Calculated properties

| Crystal | Space group | System | Functional | Remark | Result | experimental value |
|---|---|---|---|---|---|---|
| In$_{6}$NP$_{2}$As$_{3}$ | P3m1 | (0001) biaxial strain, ε$_{∥}$ = +2%, ε$_{⊥}$ = 0 | PBEsol | without LO-TO splitting | highest optical phonon frequency at Γ 477 cm⁻¹ | - |
| RbMgN$_{3}$O$_{6}$ | R3 | - | PBEsol | - | stiffness matrix element C33 61.44 GPa; stiffness matrix element C44 16.08 GPa; VRH Poisson's ratio 0.302; isotropic aggregate V$_{P}$ 4.236 km/s; v$_{t}$ (polycrystal) 2.255 km/s; Debye temperature from elastic wave velocities 322.4 K | - |
| Ag$_{2}$SiS$_{3}$ | Cmc2$_{1}$ | - | r²SCAN | - | min. optical phonon freq. at Γ (imag. as negative) 24.24 cm⁻¹ | - |
| Zr$_{3}$N$_{4}$ | R$\bar{3}$m | - | LAK | - | calculated band gap 1.53 eV | Zr3N4 (cubic Th3P4 type, I-43d): band gap = 1.6 eV (direct; spectroscopy combined with theory, soft X-ray spectroscopy) |
| Zn$_{3}$TeS$_{2}$ | I2$_{1}$2$_{1}$2$_{1}$ | (001) in-plane biaxial strain of +3% | Stillinger-Weber (force field) | - | E(ε) − E(0) 10.25 meV atom⁻¹; average in-plane stress (tensile positive) 2.159 GPa | - |
| V$_{2}$BC | Amm2 | - | r²SCAN+rVV10 | - | formation energy per atom -0.63 eV atom⁻¹ | - |
| Pb5S2SeTe2 | C2/m | - | PBEsol | doubtful | direction-averaged hole mass m$_{h}$ (harmonic mean) 0.118 m0 | - |
| Sc$_{2}$InN$_{3}$ | Immm | - | LDA | - | calculated min. direct gap 1.561 eV | - |
| Zr$_{6}$Al$_{3}$CN$_{2}$ | C2/m | - | optB88-vdW | - | average DOS within approximately ±0.4 eV of the Fermi level 0.377 states/eV per atom | - |
| AgAuAl2O4 | P-6m2 | - | PBEsol+D3 | - | calculated band gap 0.55 eV | - |
| Li4AgI5 | R3m | - | r²SCAN | - | volume 33.5 Å³/atom | - |
| Co$_{2}$AuCu | P4/mmm | - | HSE06 | - | formation energy per atom -0.08 eV atom⁻¹ | - |
| zinc-blende BeO | - | - | r²SCAN | - | formation energy per atom -3.01 eV atom⁻¹ | BeO (P63mc): formation enthalpy = -609.4 kJ/mol (298 K, Kubaschewski thermochemical tables) |
| AuNCO | Cmcm | - | HSE06+D3(BJ) | - | volume 15.7 Å³/atom | - |
| NbCo$_{4}$Al | F$\bar{4}$3m | uniaxial strain ε = -0.75% along [001] | SG4 | - | calculated band gap 0.00 eV | - |
| Ti4NbC4 | I4/m | - | GFN1-xTB (tight binding) | without LO-TO splitting | highest optical phonon frequency at Γ 594 cm⁻¹ | - |
| BeB$_{2}$C$_{2}$ | Pnnm | - | RPA@r²SCAN | - | formation energy per atom -0.03 eV atom⁻¹ | - |
| AgHfPO$_{5}$ | C2/c | - | LDA | - | m$_{e}$* 0.53 m0 | - |
| Ga$_{4}$B$_{2}$As$_{3}$Sb$_{3}$ | P3m1 | - | PBEsol | without LO-TO splitting | highest optical phonon frequency at Γ 591 cm⁻¹ | - |
| NbMo$_{3}$ | Fm$\bar{3}$m | - | rMS-RPBEl | - | average DOS within approximately ±0.2 eV of the Fermi level 0.526 states/eV per atom; average Fermi velocity 6.914 10⁵ m/s | - |
| Eu$_{2}$FeH$_{6}$ | Fm$\bar{3}$m | (001) in-plane biaxial strain of -1% | r²SCAN | without LO-TO splitting | highest optical phonon frequency at Γ 1625 cm⁻¹ | - |
| Sr$_{2}$CdBi$_{2}$ | Cmc2$_{1}$ | same cell size and shape as Sr$_{2}$MgBi$_{2}$ | PET-OMat-S (machine-learned potential) | - | min. optical phonon freq. at Γ (imag. as negative) 39.60 cm⁻¹ | - |
| IrCoAl$_{2}$ | Fm$\bar{3}$m | same cell size and shape as IrRhAl$_{2}$ | r²SCAN | - | total magnetic moment per atom 0.15 μB/atom | - |
| ZrSi$_{3}$C$_{4}$ | P$\bar{4}$m2 | - | PET-MAD-S 1.6 (machine-learned potential) | - | volume 11.7 Å³/atom | - |